DFT results

Au2Y6TeSe3 (space group C2/m, #12) was studied in r2SCAN+rVV10, where its volume per atom equals 25 A^3/atom.

Within r2SCAN, Ba2CuAs2O8 (space group P-1, #2) is found to have a volume per atom of 15 A^3/atom.

InZn2Y (space group Pmma, #51) was studied in r2SCAN, where its volume per atom equals 20 A^3/atom.

Within r2SCAN, RuMnP (space group P-62m, #189) is found to have a volume per atom of 13 A^3/atom.

Within r2SCAN+U, MoTl3F7 (space group Cm, #8) is found to have a volume per atom of 19 A^3/atom.

PaOCl (space group R-3m, #166) was studied in r2SCAN+rVV10, where its volume per atom equals 21 A^3/atom.

AuPt2Zr (space group I4/mmm, #139) was studied in r2SCAN, where its volume per atom equals 17 A^3/atom.

Within r2SCAN, Zn12Er (space group I4/mmm, #139) is found to have a volume per atom of 15 A^3/atom. Experiment gives Zn12Er (I4/mmm) a volume of 15.65 Å³/atom (diffraction).

NpRbH2Cl8 (space group P-1, #2) was studied in r2SCAN+rVV10, where its volume per atom equals 28 A^3/atom.

Ru2NiTi3 (space group P4/mmm, #123) was studied in r2SCAN, where its volume per atom equals 14 A^3/atom.

Ru3Sc2Si (space group P6_3/mmc, #194) was studied in r2SCAN, where its volume per atom equals 16 A^3/atom.

Within r2SCAN, Sn3Co2La3 (space group C2/m, #12) is found to have a volume per atom of 25 A^3/atom.

Within r2SCAN+rVV10, UK2Cl8 (space group C2/m, #12) is found to have a volume per atom of 30 A^3/atom.

Within r2SCAN+U+rVV10, NiBa2Br6 (space group P2_1/c, #14) is found to have a volume per atom of 31 A^3/atom.

Ir2Li3H9 (space group P6_3/mmc, #194) was studied in r2SCAN, where its volume per atom equals 9 A^3/atom.

Within r2SCAN+rVV10, C12H18N4 (space group P2_1/c, #14) is found to have a volume per atom of 8 A^3/atom.

C12H13Cl3N4O (space group P-1) was studied in r2SCAN+rVV10, where its volume per atom equals 11 A^3/atom.

Within r2SCAN, VFe2Pd (space group P4/mmm) is found to have a volume per atom of 13 A^3/atom.

Within r2SCAN+rVV10, PaSc2LiSe6 (space group R3, #146) is found to have a volume per atom of 25 A^3/atom.

Within r2SCAN, AgY2LiS4 (space group P2/m, #10) is found to have a volume per atom of 21 A^3/atom.

PaLaN2Te (space group I4mm, #107) was studied in r2SCAN, where its volume per atom equals 21 A^3/atom.

Within r2SCAN, GaZn2CuSc4 (space group R-3m, #166) is found to have a volume per atom of 18 A^3/atom.

Zn2Rh4NiTi (space group P4/mmm, #123) was studied in r2SCAN, where its volume per atom equals 13 A^3/atom.

Mo5B6 (space group Cmmm, #65) was studied in r2SCAN, where its volume per atom equals 10 A^3/atom.